compound, space group, case, measured, theory, remark, result
ordered CsPbCl1.5Br1.5, "Pmm2, no. 25", -, -, SevenNet-l3i5 (machine-learned potential), -, lowest optical phonon at the zone centre (negative if imaginary) -30.08 cm⁻¹
vacancy-ordered double perovskite Cl6PdRb2, -, -, -, DFT-PBE, -, mean electron mass 0.86 m_e
cubic Laves phase Ni2Y, -, -, volume 15.04 Å³/atom (diffraction), PET-OMat-S (machine-learned potential), -, volume 15.3 Å³/atom
CuCl2, -, "sheet, -3% uniaxial strain in its plane, at right angles to a shortest lattice vector", -, DFT-PBE, doubtful, net moment 0.04 μB/atom
hexagonal La2O3, P-3m1, -, La2O3 (Ia-3): volume 18.62 Å³/atom (diffraction), DFT (LDA), -, volume 15.6 Å³/atom
CHfN5V5, "P3m1, no. 156", "-3.6% (0001) biaxial strain, out-of-plane dimension fixed", -, DFT-PBE, -, "density of states within about 0.4 eV of the Fermi level 0.548 states/eV per atom; energy relative to the unstrained cell 52.66 meV/atom; mean in-plane stress, positive in tension -26.39 GPa"
AgZr3, "Pm-3m, no. 221", -, AgZr3 (P4/mmm): volume 20.78 Å³/atom (diffraction), revPBE, -, volume 21.7 Å³/atom
Cu5La, "P6/mmm, no. 191", in the unit cell of LaCo5, -, DFT-PBE, -, density of states within about 0.2 eV of the Fermi level 0.620 states/eV per atom
LiMgSn, "P6_3/mmc, no. 194", -, -, DFT-PBEsol, -, density of states within about 0.2 eV of the Fermi level 0.421 states/eV per atom
rutile MnF2, P42/mnm, +1.2% biaxial strain in the (001) plane, "unstrained MnF2 (rutile, P42/mnm): a = 4.873 Å, density 3.924 g/cm³ (293 K, X-ray)", DFT-PBEsol, not the ground state, lattice constant a 4.950 Å; lattice constant c 3.279 Å; density 3.841 g/cm³; mean distance to the nearest neighbour 2.134 Å; shortest distance from F to its first shell of neighbours 2.134 Å; longest distance from F to its first shell of neighbours 2.135 Å
Cu2TeSe, P-6m2, -, -, PBE+U, -, density of states within about 0.2 eV of the Fermi level 0.545 states/eV per atom; mean Fermi velocity 6.561 10⁵ m/s
AgInO, "Cmme, no. 67", -, -, DFT-r2SCAN, "doubtful: the average over energy may be far from the value at the Fermi level itself, and can even change the other way", density of states within about 0.4 eV of the Fermi level 0.120 states/eV per atom
PbHgSTe, R3m, -, -, DFT (LDA), doubtful: the gap is so narrow that the bands may be inverted, mean electron mass 0.39 m_e
ordered ZnS0.75Se0.25, "P3m1, no. 156", under an applied pressure of 1.5 GPa, -, DFT-PBEsol, -, lowest optical phonon at the zone centre (negative if imaginary) 46.26 cm⁻¹
ordered PbHgSe0.5Te1.5, "Cm, no. 8", -, -, GLLB-SC, -, computed band gap 1.28 eV
MoSTe, -, sheet, -, rSCAN, doubtful, ionization energy 5.67 eV